Simulation summary

Compound & Symmetry & Case & Theory & Remark & Result & experimental value \\
\hline
Ba3TiO5 & I4/mcm, No. 140 & - & LDA+U & - & calculated widest gap in the density of states around EF 2.517 eV; calculated HOMO-LUMO energy gap ΔEHL 2.517 eV & - \\
MgF2 (magnesium fluoride) & Imma, No. 74 & neutral vacant fluorine site (Va_F) (3-fold site), 24-atom cell & HSE06@PBE & - & calculated widest gap in the density of states around EF 6.415 eV; calculated HOMO-LUMO energy gap ΔEHL 1.297 eV; total spin moment ms of the cell 1 Bohr magnetons; highest spin moment of any atom 0.034 Bohr magnetons & undoped MgF2 (P42/mnm): optical gap = 11.8 eV (single crystal) \\
Zr3Ge3N8 & C2, No. 5 & - & HSE06@PBE & - & calculated widest gap in the density of states around EF 2.925 eV; calculated HOMO-LUMO energy gap ΔEHL 2.925 eV & - \\
GaAlN2 & R3m, No. 160 & - & rev-vdW-DF2 & - & calculated widest gap in the density of states around EF 2.613 eV; calculated HOMO-LUMO energy gap ΔEHL 2.613 eV & - \\
SnSiC2 & P3m1, No. 156 & - & LDA & - & calculated widest gap in the density of states around EF 0.698 eV; calculated HOMO-LUMO energy gap ΔEHL 0.698 eV & - \\
W3MoSSe7 & P3m1, No. 156 & - & HSE06@PBE & - & calculated widest gap in the density of states around EF 1.196 eV; calculated HOMO-LUMO energy gap ΔEHL 1.196 eV & - \\
InAl3N4 & P3m1, No. 156 & - & r2SCAN & - & calculated widest gap in the density of states around EF 1.832 eV; calculated HOMO-LUMO energy gap ΔEHL 1.832 eV & - \\
kyanite (Al2SiO5) & P-1 & neutral Si vacancy (site 2 of 2), 32-atom cell & AM05 & - & calculated widest gap in the density of states around EF 4.433 eV; calculated HOMO-LUMO energy gap ΔEHL 0.000 eV & undoped Al2SiO5 (kyanite, P-1): band gap = 9.4 eV (300 K, normal-incidence specular reflectance) \\
SnPtSe4 & Imma, No. 74 & - & revTPSS & - & calculated widest gap in the density of states around EF 0.387 eV; calculated HOMO-LUMO energy gap ΔEHL 0.387 eV & - \\
WMoS3Se & P3m1, No. 156 & bismuth atom occupying a selenium lattice site (Bi_Se), 1 in 4 & HSE06 & - & calculated widest gap in the density of states around EF 0.958 eV; calculated HOMO-LUMO energy gap ΔEHL 0.000 eV & - \\
Mg4TeSe3 & P-43m, No. 215 & neutral vacant magnesium site (Va_Mg), 32-atom cell & PBEsol & - & calculated widest gap in the density of states around EF 1.704 eV; calculated HOMO-LUMO energy gap ΔEHL 0.000 eV & - \\
SiGe5N8 & Pm, No. 6 & neutral interstitial copper (Cu_i), 28-atom cell & SCAN & - & calculated widest gap in the density of states around EF 1.981 eV; calculated HOMO-LUMO energy gap ΔEHL 0.000 eV & - \\
MgGeP2 & Pna21 & Ga substituting for Ge, 1 in 8 & mBJ & - & calculated widest gap in the density of states around EF 2.065 eV; calculated HOMO-LUMO energy gap ΔEHL 0.000 eV & undoped MgGeP2 (sphalerite, F-43m): band gap = 2.0 eV \\
MgZnSn2O6 & R3, No. 146 & neutral vacant tin site (Va_Sn) (site 1 of 2), 40-atom cell & PBEsol & - & calculated widest gap in the density of states around EF 1.738 eV; calculated HOMO-LUMO energy gap ΔEHL 0.000 eV & - \\
ferroelectric lithium tantalate & R3c, No. 161 & ruthenium atom occupying a tantalum lattice site (Ru_Ta), 1 in 8 & PBEsol & - & calculated widest gap in the density of states around EF 1.101 eV; calculated HOMO-LUMO energy gap ΔEHL 0.640 eV & undoped LiTaO3 (R3c): band gap = 4.6 eV \\
InAl2PAs2 & Cm, No. 8 & neutral aluminum-on-indium antisite defect (Al_In), 30-atom cell & LDA & - & calculated widest gap in the density of states around EF 1.206 eV; calculated HOMO-LUMO energy gap ΔEHL 1.206 eV & - \\
NaMnO2 (sodium manganese dioxide) & P2/c, No. 13 & - & r2SCAN+rVV10 & - & calculated widest gap in the density of states around EF 1.858 eV; calculated HOMO-LUMO energy gap ΔEHL 1.858 eV & - \\
InGaPAs & Cm, No. 8 & silicon atom occupying a phosphorus lattice site (Si_P) (next to 2 Ga and 2 In), 11.1% Si & r2SCAN+D3(BJ)-ATM & - & calculated widest gap in the density of states around EF 0.911 eV; calculated HOMO-LUMO energy gap ΔEHL 0.000 eV & - \\
Ti2Pt2GeSi & R3m & - & PBEsol0 & - & calculated widest gap in the density of states around EF 2.394 eV; calculated HOMO-LUMO energy gap ΔEHL 2.394 eV & - \\
Si2CO6 & C2, No. 5 & boron atom occupying a carbon lattice site (B_C), 25% B & LDA & - & calculated widest gap in the density of states around EF 6.021 eV; calculated HOMO-LUMO energy gap ΔEHL 0.000 eV & - \\
MgCdHgS3 & P3m1, No. 156 & indium atom occupying a mercury lattice site (In_Hg), 1 in 4 & PBEsol & - & calculated widest gap in the density of states around EF 0.785 eV; calculated HOMO-LUMO energy gap ΔEHL 0.000 eV & - \\
K2ZrO3 (potassium zirconate) & Pnma, No. 62 & neutral interstitial helium (He_i), 24-atom cell & PBE0@PBE & - & calculated widest gap in the density of states around EF 6.231 eV; calculated HOMO-LUMO energy gap ΔEHL 6.231 eV & - \\
BN & P-6m2 & Ge substituting for B (site 1 of 2), 1 in 18 & HSE06@PBE & - & calculated widest gap in the density of states around EF 2.201 eV; calculated HOMO-LUMO energy gap ΔEHL 1.716 eV; total spin moment ms of the cell 1 Bohr magnetons; highest spin moment of any atom 0.206 Bohr magnetons & undoped BN (P-6m2): optical gap = 6.04 eV (deep-UV cryogenic micro-photoluminescence of the exciton) \\
H2CdO2 & P-3m1 & - & HSE06 & - & calculated widest gap in the density of states around EF 3.415 eV; calculated HOMO-LUMO energy gap ΔEHL 3.415 eV & H2CdO2 (P-3m1): band gap = 4.45 eV (nanostructure, 40 nm, optical absorption) \\
Pb2TiSnO6 & Amm2, No. 38 & - & PBE & - & calculated widest gap in the density of states around EF 2.046 eV; calculated HOMO-LUMO energy gap ΔEHL 2.046 eV & - \\
Ta2O5 (tantalum(V) oxide) & Cmmm, No. 65 & arsenic atom occupying an oxygen lattice site (As_O) (site 3 of 3), 1 in 20 & HSE06 & - & calculated widest gap in the density of states around EF 1.348 eV; calculated HOMO-LUMO energy gap ΔEHL 1.348 eV; total spin moment ms of the cell 1 Bohr magnetons; highest spin moment of any atom 0.383 Bohr magnetons & undoped Ta2O5 (phase not stated): band gap = 3.85 eV (crystalline) \\
2H-WSSe & P63mc & - & LDA & - & calculated widest gap in the density of states around EF 0.917 eV; calculated HOMO-LUMO energy gap ΔEHL 0.917 eV & WSSe (P3m1): optical gap = 1.9 eV (film, 1 layer, 0 K, photoluminescence) \\
CdSnO3 & R32 & Ga substituting for Cd, 1 in 6 & r2SCAN & - & calculated widest gap in the density of states around EF 0.738 eV; calculated HOMO-LUMO energy gap ΔEHL 0.000 eV & undoped CdSnO3 (Pnma): band gap = 3.0 eV (powder) \\
HfTiO4 (hafnium titanate) & P-42_1m, No. 113 & neutral interstitial fluorine (F_i), 24-atom cell & PBE & - & calculated widest gap in the density of states around EF 0.992 eV; calculated HOMO-LUMO energy gap ΔEHL 0.943 eV & HfTiO4 (orthorhombic, Pbcn): optical gap = 3.42 eV (nanostructure, nanocrystalline sputtered film, allowed indirect transition, optical transmission) \\
Sn3Ge2SiN8 & Pm, No. 6 & bismuth atom occupying a tin lattice site (Bi_Sn) (site 3 of 3), 1 in 9 & PBE & doubtful: the moment doesn't fit the electron count, so bands are partly filled on this k-mesh & calculated widest gap in the density of states around EF 0.303 eV; calculated HOMO-LUMO energy gap ΔEHL 0.000 eV & - \\
ZrAsBr & - & oxygen atom occupying a bromine lattice site (O_Br) in a sheet, 1 in 12 & LDA & - & calculated widest gap in the density of states around EF 1.181 eV; calculated HOMO-LUMO energy gap ΔEHL 0.000 eV & - \\
MgZnO2 & Pmc2_1, No. 26 & silver atom occupying a magnesium lattice site (Ag_Mg), 1 in 8 & AM05 & - & calculated widest gap in the density of states around EF 1.416 eV; calculated HOMO-LUMO energy gap ΔEHL 0.061 eV & Mg0.5Zn0.5O (alloy): band gap = 4.5 eV (film) \\